First-principles data

When Cr3Ir (Pm-3n) is calculated with PBE+D3, the ΔHf is -0.06 eV/atom.
We ran revPBE+D3 on delta3-molybdenum mononitride and found that its ΔHf is -0.49 eV/atom. In experiments on MoN (phase not stated), the formation enthalpy is -70 kJ/mol.
We ran BEEF-vdW on Ag1 In3 K2 Se6 (No. 15) and found that its ΔHf is -0.77 eV/atom.
When Sr2Si5N8 (Pmn21) is calculated with HSEsol, the ΔHf is -1.39 eV/atom.
When cubic zinc sulfide is calculated with MS2, the ΔHf is -0.81 eV/atom. Measurements on it find a formation enthalpy of -203 kJ/mol (β).
When silver tungstate (No. 34) is calculated with vdW-DF2, the ΔHf is -1.58 eV/atom. Experimentally, Ag2WO4 (phase not stated) has a formation enthalpy of -221.2 kcal/mol (298 K).
We ran DFT-PBE on L21 Ni₂MnGa and found that its ΔHf is -0.27 eV/atom. Measurements on it find a formation enthalpy of -119 kJ/mol (give or take 0.04, by high-temperature direct reaction calorimetry).
We ran B3LYP on cubic perovskite potassium nickel trifluoride and found that its ΔHf is -2.76 eV/atom.
We ran SCAN on sodium sulfite (No. 147) and found that its ΔHf is -1.86 eV/atom. Measurements on Na2SO3 (P-3) find a formation enthalpy of -260.6 kcal/mol (hexagonal).
When Ga2SnGeS6 (Fdd2) is calculated with DFT-PBE, the ΔHf is -0.50 eV/atom.
We ran vdW-DF2 on orthorhombic copper monotelluride and found that its ΔHf is -0.01 eV/atom. When it is measured, the formation enthalpy is -23.19 kJ/mol (powder, 298 K, high-speed emf).
We ran LAK on Li2 Se4 Sn1 Zn1 (No. 7) and found that its ΔHf is -0.95 eV/atom.
We ran DFT-PBE on sodium molybdate (No. 227) and found that its ΔHf is -2.08 eV/atom. In the lab, Na2MoO4 (Fd-3m) shows a formation enthalpy of -1470 kJ/mol (solution calorimetry).
We ran DFT-PBE on spinel cobalt(II,III) oxide and found that its ΔHf is -1.02 eV/atom. When it is measured, the formation enthalpy is -892 kJ/mol (cubic).
We ran r2SCAN0 on B2 Nd3 Ni13 (No. 191) and found that its ΔHf is -0.30 eV/atom.
When palladium(II) selenide (No. 135) is calculated with AM05, the ΔHf is -0.33 eV/atom.
When Ni12 P7 Yb2 (No. 174) is calculated with HSEsol, the ΔHf is -0.80 eV/atom.
We ran PBE0 on Ta5Ge3 (I4/mcm) and found that its ΔHf is -0.52 eV/atom.
When strontianite (SrCO3) (Pnma) is calculated with r2SCAN0, the ΔHf is -2.49 eV/atom. Experimentally, it has a formation enthalpy of -1220.1 kJ/mol (298 K).
When zinc phosphorus trisulfide (No. 12) is calculated with B3LYP (remark: it relaxed far from the starting structure), the ΔHf is -0.47 eV/atom.
When LiAlSi2O6 (C2/c) is calculated with DFT-PBEsol, the ΔHf is -2.85 eV/atom. Experimentally, it has a formation enthalpy of -730.1 kcal/mol, or -3.166 eV/atom (α spodumene, 298 K).
When iseite (Mn₂Mo₃O₈) is calculated with B3LYP, the ΔHf is -2.14 eV/atom.
When cadmium oxide (No. 225) is calculated with HSE06+D3, the ΔHf is -1.09 eV/atom. In experiments on it, the formation enthalpy is -60.86 kcal/mol, or -1.32 eV/atom (cubic, 298 K).
We ran optB88-vdW on lithium trihydrogen selenite (No. 7) and found that its ΔHf is -1.14 eV/atom. Experimentally, it has a formation enthalpy of -1371.7 kJ/mol (single crystal, 298.15 K, solution calorimetry).